DFT results

ordered W0.5Mo0.5Te2 (P-3m1), biaxially strained by +0.8% in the (0001) plane / rev-vdW-DF2 / volume 25.7 Å³ per atom
layered α-lithium metaaluminate, +1% biaxial (11-20) strain at constant perpendicular cell length / DFT-LDA / lowest optical phonon at the zone centre (negative if imaginary) 242.2 cm⁻¹ / mean electronic relative permittivity 3.087 / long-wavelength refractive index (mean over directions) 1.757 [experimental value: unstrained LiAlO2 (phase not stated): refractive index 1.6223 (at 589 nm, middle principal value)]
tantalum(V) oxide (Pmm2), biaxially strained by -1% in the (001) plane / RPBE / mean electron effective mass 0.58 electron masses
In2PPt8 (P4/mmm) / PET-OMAD-S (machine-learned potential) / bulk modulus 213 GPa
Ta2C (Pbcn) / WC / density of states within about 0.4 eV of the Fermi level 0.361 states/eV per atom
Ge2Si (P3m1), +2% uniaxial strain along [11-20], other dimensions held / r²SCAN / calculated smallest direct gap 0.180 eV
Al2GaN3 (Cm), 44% unlike-species pairs, Cm ordering / GGA-PBEsol / calculated smallest direct gap 3.119 eV [experimental value: Al2GaN3 (alloy, P63mc): band gap 4.87 eV (film, optical transmittance and reflectance)]
Sb2Te3, sheet, +0.5% biaxial strain in its plane / GGA-PBE / electron affinity 4.41 eV
MnCdB4H16 (Cmm2) / GGA-PBEsol / volume 8.5 Å³ per atom
Ba3Ge2 (P43212) / PBE+D3 / mean electron effective mass 0.70 electron masses
ordered Ge0.25Si0.75O2 (P3m1) / r²SCAN+rVV10 / hole mass (harmonic mean over directions) 1.763 m_e
AlGe2SbSe5 (P3m1) / MACE-MPA-0 (machine-learned potential) (remark: doubtful: it includes the strain energy of another functional's geometry) / formation energy -0.36 eV per atom
Pb3Si (P-4m2) / GGA-PBEsol (remark: doubtful) / lattice constant c 6.748 Å
Al2B2N3P (Cm) / DFT-LDA / volume 10.5 Å³ per atom
aluminium nitride (P63/mmc) / PBEsol+D3 / transverse speed of sound in a polycrystal 6.941 km/s / elastic Debye temperature 1119 K [experimental value: AlN (P63mc): transverse speed of sound 6360 m/s, or 6.36 km/s; AlN (wurtzite, P63mc): Debye temperature 962 K (for T < 300 K)]
Mn2Se4Zn (Fd-3m) / WC (remark: doubtful: it includes the strain energy of another functional's geometry) / formation energy -0.46 eV per atom